Simulation summary

When tetragonal indium monobismuthide [P4/nmm, tetragonal] is calculated with BEEF-vdW, the cell volume per atom is 32.4 Å^3/atom. Experiment gives InBi (P4/nmm) a volume of 29.88 Å³/atom (diffraction). We ran GFN1-xTB (tight binding) on tetragonal Nb₈V [I4/mmm, tetragonal] and found that its cell volume per atom is 17.8 Å^3/atom. We ran hybrid DFT (HSE06) on tetragonal Ca₂HgP₂ [I4/mmm, tetragonal] and found that its cell volume per atom is 27.5 Å^3/atom. When orthorhombic Zr₂Ru₃PtSi₃ [Amm2, orthorhombic] is calculated with DFT (PBEsol), the cell volume per atom is 14.9 Å^3/atom. We ran DFT (PBEsol) on orthorhombic Cr₂FeCo₃Ga₂C₂ [Fmmm, orthorhombic] and found that its cell volume per atom is 10.6 Å^3/atom. When KCaClBr2 [Cmcm] is calculated with hybrid DFT (HSE06), the cell volume per atom is 31.4 Å^3/atom. When monoclinic InGaSSe₂ [Cc, monoclinic] is calculated with DFT (PBEsol), the cell volume per atom is 30.0 Å^3/atom. When rhombohedral BaSrLaRuO₆ [R3, rhombohedral] (-1.5% [112̄0] uniaxial strain) is calculated with DFT (r2SCAN) (remark: not the ground state), the cell volume per atom is 15.2 Å^3/atom. When RbCdAlBr6 [P312] is calculated with DFT (PBEsol), the cell volume per atom is 34.1 Å^3/atom. When hexagonal LaPt₂Zn₃ [P6/mmm, hexagonal] is calculated with MS-PBEl, the cell volume per atom is 18.0 Å^3/atom. We ran SCAN+rVV10 on tetragonal ordered MgS₀.₅Te₀.₅ [I4̄2d, tetragonal] and found that its cell volume per atom is 27.3 Å^3/atom. When hexagonal platinum disulphide [P6₃mc, hexagonal] is calculated with PET-OMAD-S+D3(BJ) (machine-learned potential) (remark: doubtful: it relaxed to a cell whose proportions differ from the given one's by over 8%), the cell volume per atom is 17.2 Å^3/atom. When PtS2 (P-3m1) is measured, the volume is 18.26 Å³/atom (diffraction). We ran PET-OMAD-S (machine-learned potential) on orthorhombic Nb₃Ru [Immm, orthorhombic] and found that its cell volume per atom is 16.4 Å^3/atom. We ran DFT (LDA) on Mg3CdO4 [P-6m2] and found that its cell volume per atom is 11.9 Å^3/atom. When tetragonal Sr₃Zn [P4/mmm, tetragonal] is calculated with DFT (r2SCAN), the cell volume per atom is 41.9 Å^3/atom. We ran PBEsol+D3(BJ) on monoclinic Ba₂SnPbO₆ [C2/m, monoclinic] (-2% [100] uniaxial strain) and found that its cell volume per atom is 14.8 Å^3/atom.